First-principles data

Task: estimate the r2SCAN meta-GGA result for Nb2WPd [Cmmm] (remark: metallic, and in good metals electrons carry most of the heat).
Answer: bulk/shear modulus ratio 3.06, longitudinal acoustic velocity 5.14 km s⁻¹, transverse speed of sound 2.45 km s⁻¹, average sound speed v_avg 2.76 km s⁻¹, Debye temperature 322 K and minimum phonon thermal conductivity 0.86 W m-1 K-1

Q: What does r2SCAN meta-GGA give for hexagonal CaFe3Si2 [P63/mmc] (remark: metallic, and in good metals electrons carry most of the heat)?
A: The bulk/shear modulus ratio is 1.54, the longitudinal acoustic velocity is 6.21 km s⁻¹, the transverse speed of sound is 3.66 km s⁻¹, the average sound speed v_avg is 4.06 km s⁻¹, the Debye temperature is 482 K and the minimum phonon thermal conductivity is 1.2 W m-1 K-1.

Q: What does r2SCAN meta-GGA give for rhombohedral PdPtAgAu [R3m] (remark: metallic, and in good metals electrons carry most of the heat)?
A: The bulk/shear modulus ratio is 3.63, the longitudinal acoustic velocity is 3.90 km s⁻¹, the transverse speed of sound is 1.75 km s⁻¹, the average sound speed v_avg is 1.97 km s⁻¹, the Debye temperature is 233 K and the minimum phonon thermal conductivity is 0.64 W m-1 K-1.

In the lab, NiS (P63/mmc) shows a Debye temperature of 373 K (calorimetric, low-temperature heat capacity).
Task: estimate the r2SCAN meta-GGA result for millerite (NiS) (remark: metallic, and in good metals electrons carry most of the heat).
Answer: bulk/shear modulus ratio 1.21, longitudinal acoustic velocity 5.48 km s⁻¹, transverse speed of sound 3.44 km s⁻¹, average sound speed v_avg 3.79 km s⁻¹, Debye temperature 469 K and minimum phonon thermal conductivity 1.2 W m-1 K-1

Q: What does r2SCAN meta-GGA give for cubic ordered Ba0.5Sr0.25Ca0.25 [F-43m] (remark: metallic, and in good metals electrons carry most of the heat)?
A: The bulk/shear modulus ratio is 1.65, the longitudinal acoustic velocity is 2.60 km s⁻¹, the transverse speed of sound is 1.50 km s⁻¹, the average sound speed v_avg is 1.67 km s⁻¹, the Debye temperature is 130 K and the minimum phonon thermal conductivity is 0.21 W m-1 K-1.

Task: estimate the r2SCAN meta-GGA result for rhombohedral ZnGe(SO4)3 [R3c].
Answer: bulk/shear modulus ratio 1.85, longitudinal acoustic velocity 6.20 km s⁻¹, transverse speed of sound 3.47 km s⁻¹, average sound speed v_avg 3.87 km s⁻¹, Debye temperature 496 K and minimum phonon thermal conductivity 1.4 W m-1 K-1

Task: estimate the r2SCAN meta-GGA result for tetragonal Y4Ga2Te [I-42d] (remark: metallic, and in good metals electrons carry most of the heat).
Answer: bulk/shear modulus ratio 1.72, longitudinal acoustic velocity 4.38 km s⁻¹, transverse speed of sound 2.50 km s⁻¹, average sound speed v_avg 2.78 km s⁻¹, Debye temperature 278 K and minimum phonon thermal conductivity 0.59 W m-1 K-1

Q: What does r2SCAN meta-GGA give for tetragonal MoRu3Al2 [P4/mmm] (remark: metallic, and in good metals electrons carry most of the heat)?
A: The bulk/shear modulus ratio is 2.18, the longitudinal acoustic velocity is 6.53 km s⁻¹, the transverse speed of sound is 3.48 km s⁻¹, the average sound speed v_avg is 3.89 km s⁻¹, the Debye temperature is 483 K and the minimum phonon thermal conductivity is 1.3 W m-1 K-1.

Task: estimate the r2SCAN meta-GGA result for hexagonal Fe2Ni7 [P-62m] (remark: metallic, and in good metals electrons carry most of the heat).
Answer: bulk/shear modulus ratio 2.60, longitudinal acoustic velocity 5.95 km s⁻¹, transverse speed of sound 3.00 km s⁻¹, average sound speed v_avg 3.37 km s⁻¹, Debye temperature 452 K and minimum phonon thermal conductivity 1.4 W m-1 K-1

Q: What does r2SCAN meta-GGA give for Pd6BiSb2 [P-62m] (remark: metallic, and in good metals electrons carry most of the heat)?
A: The bulk/shear modulus ratio is 6.29, the longitudinal acoustic velocity is 3.71 km s⁻¹, the transverse speed of sound is 1.34 km s⁻¹, the average sound speed v_avg is 1.53 km s⁻¹, the Debye temperature is 174 K and the minimum phonon thermal conductivity is 0.52 W m-1 K-1.

Task: estimate the r2SCAN+U+rVV10 result for CrSbF10 [P21/c].
Answer: bulk/shear modulus ratio 1.42, longitudinal acoustic velocity 2.93 km s⁻¹, transverse speed of sound 1.77 km s⁻¹, average sound speed v_avg 1.95 km s⁻¹, Debye temperature 248 K and minimum phonon thermal conductivity 0.65 W m-1 K-1

Q: What does r2SCAN meta-GGA give for hexagonal La6AuIn2 [P-62m] (remark: metallic, and in good metals electrons carry most of the heat)?
A: The bulk/shear modulus ratio is 2.25, the longitudinal acoustic velocity is 2.85 km s⁻¹, the transverse speed of sound is 1.51 km s⁻¹, the average sound speed v_avg is 1.68 km s⁻¹, the Debye temperature is 157 K and the minimum phonon thermal conductivity is 0.32 W m-1 K-1.

Q: What does r2SCAN meta-GGA give for triclinic Ba3Ga4O9 [P-1]?
A: The bulk/shear modulus ratio is 2.85, the longitudinal acoustic velocity is 4.67 km s⁻¹, the transverse speed of sound is 2.28 km s⁻¹, the average sound speed v_avg is 2.57 km s⁻¹, the Debye temperature is 298 K and the minimum phonon thermal conductivity is 0.79 W m-1 K-1.

Task: estimate the r2SCAN meta-GGA result for orthorhombic Y3Ga11 [Immm] (remark: metallic, and in good metals electrons carry most of the heat).
Answer: bulk/shear modulus ratio 2.45, longitudinal acoustic velocity 4.27 km s⁻¹, transverse speed of sound 2.19 km s⁻¹, average sound speed v_avg 2.46 km s⁻¹, Debye temperature 275 K and minimum phonon thermal conductivity 0.68 W m-1 K-1

Q: What does r2SCAN meta-GGA give for Cu3MoS4 [P-43m] (remark: metallic, and in good metals electrons carry most of the heat)?
A: The bulk/shear modulus ratio is 2.41, the longitudinal acoustic velocity is 3.93 km s⁻¹, the transverse speed of sound is 2.03 km s⁻¹, the average sound speed v_avg is 2.28 km s⁻¹, the Debye temperature is 249 K and the minimum phonon thermal conductivity is 0.60 W m-1 K-1.

Q: What does r2SCAN meta-GGA give for monoclinic Y4PtBi [P21/m]?
A: The bulk/shear modulus ratio is 2.24, the longitudinal acoustic velocity is 3.52 km s⁻¹, the transverse speed of sound is 1.86 km s⁻¹, the average sound speed v_avg is 2.08 km s⁻¹, the Debye temperature is 203 K and the minimum phonon thermal conductivity is 0.43 W m-1 K-1.

Q: What does r2SCAN meta-GGA give for orthorhombic CaMgGe [Pnma]?
A: The bulk/shear modulus ratio is 1.19, the longitudinal acoustic velocity is 5.75 km s⁻¹, the transverse speed of sound is 3.62 km s⁻¹, the average sound speed v_avg is 3.99 km s⁻¹, the Debye temperature is 417 K and the minimum phonon thermal conductivity is 0.89 W m-1 K-1.

Task: estimate the r2SCAN meta-GGA result for cubic CaScMg4 [F-43m] (remark: metallic, and in good metals electrons carry most of the heat).
Answer: bulk/shear modulus ratio 1.54, longitudinal acoustic velocity 6.11 km s⁻¹, transverse speed of sound 3.61 km s⁻¹, average sound speed v_avg 3.99 km s⁻¹, Debye temperature 404 K and minimum phonon thermal conductivity 0.85 W m-1 K-1

Task: estimate the r2SCAN+U result for monoclinic Mn6O7F5 [Cm].
Answer: bulk/shear modulus ratio 2.05, longitudinal acoustic velocity 6.68 km s⁻¹, transverse speed of sound 3.63 km s⁻¹, average sound speed v_avg 4.05 km s⁻¹, Debye temperature 543 K and minimum phonon thermal conductivity 1.6 W m-1 K-1

Q: What does r2SCAN meta-GGA give for tetragonal NiCuBi [P4/nmm] (remark: metallic, and in good metals electrons carry most of the heat)?
A: The bulk/shear modulus ratio is 2.68, the longitudinal acoustic velocity is 3.56 km s⁻¹, the transverse speed of sound is 1.78 km s⁻¹, the average sound speed v_avg is 1.99 km s⁻¹, the Debye temperature is 232 K and the minimum phonon thermal conductivity is 0.61 W m-1 K-1.

Task: estimate the r2SCAN meta-GGA result for Zr3RhPd2Al3 [P-62m] (remark: metallic, and in good metals electrons carry most of the heat).
Answer: bulk/shear modulus ratio 3.23, longitudinal acoustic velocity 5.48 km s⁻¹, transverse speed of sound 2.57 km s⁻¹, average sound speed v_avg 2.89 km s⁻¹, Debye temperature 331 K and minimum phonon thermal conductivity 0.87 W m-1 K-1

Task: estimate the r2SCAN meta-GGA result for Ni20AlB14 [Fm-3m] (remark: metallic, and in good metals electrons carry most of the heat).
Answer: bulk/shear modulus ratio 2.56, longitudinal acoustic velocity 7.36 km s⁻¹, transverse speed of sound 3.73 km s⁻¹, average sound speed v_avg 4.18 km s⁻¹, Debye temperature 610 K and minimum phonon thermal conductivity 2.0 W m-1 K-1

Q: What does r2SCAN meta-GGA give for hexagonal ZrOsGe [P-62m] (remark: metallic, and in good metals electrons carry most of the heat)?
A: The bulk/shear modulus ratio is 2.03, the longitudinal acoustic velocity is 5.47 km s⁻¹, the transverse speed of sound is 2.98 km s⁻¹, the average sound speed v_avg is 3.33 km s⁻¹, the Debye temperature is 388 K and the minimum phonon thermal conductivity is 0.98 W m-1 K-1.

Q: What does r2SCAN+rVV10 give for tetragonal LiUO2(PO4)·4H2O [P4/n]?
A: The bulk/shear modulus ratio is 2.15, the longitudinal acoustic velocity is 4.06 km s⁻¹, the transverse speed of sound is 2.18 km s⁻¹, the average sound speed v_avg is 2.43 km s⁻¹, the Debye temperature is 335 K and the minimum phonon thermal conductivity is 1.0 W m-1 K-1.

Task: estimate the r2SCAN meta-GGA result for monoclinic Zn3Al2 [P21/m] (remark: metallic, and in good metals electrons carry most of the heat).
Answer: bulk/shear modulus ratio 2.80, longitudinal acoustic velocity 4.89 km s⁻¹, transverse speed of sound 2.41 km s⁻¹, average sound speed v_avg 2.70 km s⁻¹, Debye temperature 325 K and minimum phonon thermal conductivity 0.88 W m-1 K-1

Task: estimate the r2SCAN meta-GGA result for orthorhombic VFeNiIr [Pmmm] (remark: metallic, and in good metals electrons carry most of the heat).
Answer: bulk/shear modulus ratio 1.79, longitudinal acoustic velocity 5.68 km s⁻¹, transverse speed of sound 3.21 km s⁻¹, average sound speed v_avg 3.57 km s⁻¹, Debye temperature 459 K and minimum phonon thermal conductivity 1.3 W m-1 K-1

Q: What does r2SCAN meta-GGA give for monoclinic Sc4GaTe3 [P2/c] (remark: metallic, and in good metals electrons carry most of the heat)?
A: The bulk/shear modulus ratio is 1.65, the longitudinal acoustic velocity is 4.68 km s⁻¹, the transverse speed of sound is 2.71 km s⁻¹, the average sound speed v_avg is 3.01 km s⁻¹, the Debye temperature is 307 K and the minimum phonon thermal conductivity is 0.66 W m-1 K-1.

Q: What does r2SCAN+rVV10 give for triclinic Hg3Bi4Sb2 [P-1] (remark: metallic, and in good metals electrons carry most of the heat)?
A: The bulk/shear modulus ratio is 2.51, the longitudinal acoustic velocity is 1.98 km s⁻¹, the transverse speed of sound is 1.01 km s⁻¹, the average sound speed v_avg is 1.13 km s⁻¹, the Debye temperature is 108 K and the minimum phonon thermal conductivity is 0.23 W m-1 K-1.

Q: What does r2SCAN meta-GGA give for monoclinic Zn7Al3 [C2/m] (remark: metallic, and in good metals electrons carry most of the heat)?
A: The bulk/shear modulus ratio is 4.52, the longitudinal acoustic velocity is 4.37 km s⁻¹, the transverse speed of sound is 1.81 km s⁻¹, the average sound speed v_avg is 2.04 km s⁻¹, the Debye temperature is 247 K and the minimum phonon thermal conductivity is 0.73 W m-1 K-1.

Q: What does r2SCAN meta-GGA give for orthorhombic Ti2FeB2 [Cmmm] (remark: metallic, and in good metals electrons carry most of the heat)?
A: The bulk/shear modulus ratio is 1.15, the longitudinal acoustic velocity is 8.41 km s⁻¹, the transverse speed of sound is 5.34 km s⁻¹, the average sound speed v_avg is 5.87 km s⁻¹, the Debye temperature is 800 K and the minimum phonon thermal conductivity is 2.2 W m-1 K-1.

Task: estimate the r2SCAN meta-GGA result for cubic Y2NiRu [Fm-3m] (remark: metallic, and in good metals electrons carry most of the heat).
Answer: bulk/shear modulus ratio 2.06, longitudinal acoustic velocity 4.79 km s⁻¹, transverse speed of sound 2.60 km s⁻¹, average sound speed v_avg 2.90 km s⁻¹, Debye temperature 321 K and minimum phonon thermal conductivity 0.77 W m-1 K-1

Task: estimate the r2SCAN meta-GGA result for Au4AlP10 [R3m] (remark: metallic, and in good metals electrons carry most of the heat).
Answer: bulk/shear modulus ratio 1.99, longitudinal acoustic velocity 4.85 km s⁻¹, transverse speed of sound 2.66 km s⁻¹, average sound speed v_avg 2.97 km s⁻¹, Debye temperature 333 K and minimum phonon thermal conductivity 0.80 W m-1 K-1